Compound; Space group; Case; measured; Theory; Remark; Result
Pt3Au; #221; constrained to the Ni3Au lattice; -; WC; without LO-TO splitting; highest Γ-point phonon frequency 324 1/cm
t-hafnium oxide; -; -; HfO2 (phase not stated): formation enthalpy = -1140 kJ/mol (298 K); MACE-MPA-0 (machine-learned potential); -; heat of formation -3.69 eV atom⁻¹
Ge2Si; I-4m2; +1% biaxial strain in the (110) plane; -; PET-MAD-S 1.6 (machine-learned potential); -; lowest zone-center optical phonon frequency (negative if imaginary) 85.34 1/cm
ScN; Fm-3m; on the lattice of NbN; -; DFT (PBE); -; density of states within about 0.2 eV of the Fermi energy 0.029 states/eV per atom
IrAsI; -; atomically thin sheet, both in-plane lattice constants changed by +3%; -; r2SCAN meta-GGA; -; density of states within about 0.2 eV of the Fermi energy 0.719 states/eV per atom
SnGe; C2/m; +4.5% biaxial strain in the (010) plane, other dimensions held; -; DFT (PBEsol); without LO-TO splitting; highest Γ-point phonon frequency 143 1/cm
CaGaAl2As; P3m1; -3% uniaxial strain along [0001], other dimensions held; -; PET-OMAD-S (machine-learned potential); -; "strain-induced change in total energy 4.729 meV per atom; uniaxial stress (tension positive) -2.421 GPa"
ordered In0.8Al0.2P; #160; -; -; DFT (PBE); -; CBM effective mass 0.07 m0
Ta2CrC2; #166; FM ordering; -; DFT (PBEsol); -; net magnetic moment μ 0.27 μB/atom
W7Mo; C2/m; -2.4% biaxial strain in the (001) plane; -; AM05; -; density of states within about 0.2 eV of the Fermi energy 0.487 states/eV per atom
Ru2Pt; #164; -; -; DFT (PBEsol); -; "unit cell dimension a 2.709 Å; c lattice constant 13.14 Å; ρ_calc 15.80 g/cc; average nearest-neighbor distance 2.637 Å"
ZrGeSi4N8; Pm; -; -; SevenNet-l3i5+D3(BJ) (machine-learned potential); without LO-TO splitting; highest Γ-point phonon frequency 1032 1/cm
Sb3B5N8; Pmm2; at 1 GPa; -; PBE+D2; -; density of states within about 0.4 eV of the Fermi energy 0.324 states/eV per atom
galena (lead sulfide); #225; under uniaxial strain of +0.75% in the [001] direction; unstrained PbS (Fm-3m): highest zone-centre phonon = 65.04 cm⁻¹ (300 K, zone-centre TO phonon); DFT (PBEsol); without LO-TO splitting; highest Γ-point phonon frequency 76 1/cm
FeCoB2; #11; under uniaxial strain of +4.5% in the [001] direction; -; r2SCAN meta-GGA; -; "density of states within about 0.2 eV of the Fermi energy 0.489 states/eV per atom; spin polarization near EF -55.26 %; largest atomic spin magnetic moment 1.696 Bohr magnetons"
RuIr; P4/mmm; +1.5% biaxial strain in the (001) plane; -; DFT (PBEsol); -; "unit cell dimension a 2.724 Å; c lattice constant 3.758 Å; ρ_calc 17.46 g/cc; average nearest-neighbor distance 2.691 Å; distance from ruthenium to the closest atom in its first coordination shell 2.691 Å; longest Ru–X distance (X = first-shell neighbor) 2.724 Å"
WAl4; #87; under biaxial strain of +2.4% in the (100) plane; -; SevenNet-0 (machine-learned potential); -; atomic volume 15.4 Å³ per atom
Ba2ZrHfO6; #225; constrained to the Ba2ZrTiO6 lattice; -; DFT (PBEsol); -; "Hill shear modulus 121.3 GPa; polycrystalline Young's modulus (Hill) 307.9 GPa; elastic stiffness coefficient c11 441.9 GPa; elastic stiffness coefficient c12 112.4 GPa; elastic stiffness coefficient c44 98.68 GPa"
Ru2WVO8; #65; constrained to the Hf2WVO8 lattice; -; r2SCAN meta-GGA; -; net magnetic moment μ 0.42 μB/atom
CuBiF4; #166; -; -; r2SCAN meta-GGA; -; atomic volume 14.0 Å³ per atom
TiSSe; -; atomically thin sheet, constrained to the MoSSe lattice; -; r2SCAN meta-GGA; doubtful; E_vac − EF 5.28 eV
FePt2Pd; #123; -; -; r2SCAN meta-GGA; not the ground state; atomic volume 14.6 Å³ per atom
ErCo9Ge2; #141; -; -; DFT (PBE); -; heat of formation -0.16 eV atom⁻¹
Sr2BiTaO6; #25; constrained to the Ca2BiTaO6 lattice; -; PBE0; -; calculated energy band gap 3.23 eV